CuNiSn in P42/mmc by PBEsol => volume 15.9 A^3/atom
PbZnSn2Sb4 in I-4, 4.5 GPa by r2SCAN => volume 32.8 A^3/atom
Pb2SeTe in R-3m by PBEsol => volume 30.8 A^3/atom
Mg3Te2Cl2 in I213 by PBEsol => volume 24.6 A^3/atom
hexagonal ZnSe, +2% (11-20) biaxial strain by LDA => volume 22.7 A^3/atom; vs experiment: unstrained ZnSe (P63mc): volume 22.39 Å³/atom (diffraction)
Ruddlesden-Popper Ba2ZrO4, 6 GPa by r2SCAN+D3(BJ) => volume 16.1 A^3/atom; vs experiment: Ba2ZrO4 (I4/mmm) at ambient pressure: volume 17.16 Å³/atom (diffraction)
InSbS3 in Cmc21 by r2SCAN+D3(BJ) => volume 23.7 A^3/atom
ZnAsSe in P-3m1 by PBEsol => volume 25.1 A^3/atom
CuAu-ordered InGaP2 in P-4m2 by PBEsol => volume 22.7 A^3/atom
delafossite LuAgO2 in R-3m by SevenNet-0 (machine-learned potential) => volume 15.8 A^3/atom
MnNiPdSe6 in P312 by rVV10 (remark: not the ground state) => volume 20.4 A^3/atom
TaIr2Cu in Immm by MACE-MPA-0 (machine-learned potential) => volume 14.6 A^3/atom
WGe2 in I4/mmm, +1% (001) biaxial strain by r2SCAN => volume 15.3 A^3/atom
Pd4Au4Ge in I4/mmm by r2SCAN+rVV10 => volume 16.0 A^3/atom
Zr4RuAlC2 in P-6m2 by vdW-DF3-opt2 => volume 16.3 A^3/atom
InGaAlP3 in C2221 by PBEsol => volume 21.8 A^3/atom